Computed values

crystal & space group & functional & result & measured \\
\hline
half-Heusler SnPtTi & - & r2SCAN meta-GGA & mean atomic volume 20 Å3/atom & volume 19.48 Å³/atom (diffraction) \\
YNi3Al2 & P6/mmm & r2SCAN meta-GGA & absorption cross section per particle volume (C$_{abs}$/V) for a small sphere immersed in water, 400 to 700 nm 22 μm²/μm³; absorption cross section per particle volume (C$_{abs}$/V) for a small sphere immersed in water, 700 to 1350 nm 5.2 μm²/μm³ & - \\
ScZnIn & P63mc & r2SCAN meta-GGA & elastic constant C$_{11}$ 160 GPa; elastic constant C$_{12}$ 57.3 GPa; elastic constant C$_{13}$ 37.5 GPa; elastic constant C$_{33}$ 123 GPa; elastic constant C$_{44}$ 63.5 GPa & - \\
SnCrSe$_3$ & No. 148 & r2SCAN meta-GGA & principal component of the electric field gradient at the chromium site -0.21 ×10²¹ V/m²; EFG asymmetry (Cr) 0.00; absolute value of the nuclear quadrupole coupling constant of chromium 0.750 MHz; highest nuclear quadrupole resonance frequency of chromium 0.375 MHz; principal component of the electric field gradient at the tin site 3.37 ×10²¹ V/m²; EFG asymmetry (Sn) 0.00 & - \\
Mg30ZnTiO32 & P4/mmm & HSE06 hybrid DFT & highest Ti on-site moment magnitude within atom-centered spheres 1.33 μ_B & - \\
Al$_4$GaPt$_3$La$_2$ & No. 115 & r2SCAN meta-GGA & electronic density of states N(E$_F$) with SO coupling 0.60 per eV per atom & - \\
AcB$_{12}$H$_{12}$ & No. 159 & r2SCAN meta-GGA & Ac atomic magnetic moment μ(Ac) 0.11 μ_B & - \\
MnBaK$_2$Br$_6$ & No. 14 & r2SCAN+U+rVV10 & ΔE$_{hull}$ 58 meV/atom; mass per unit volume 3.70 g/cm^3 & - \\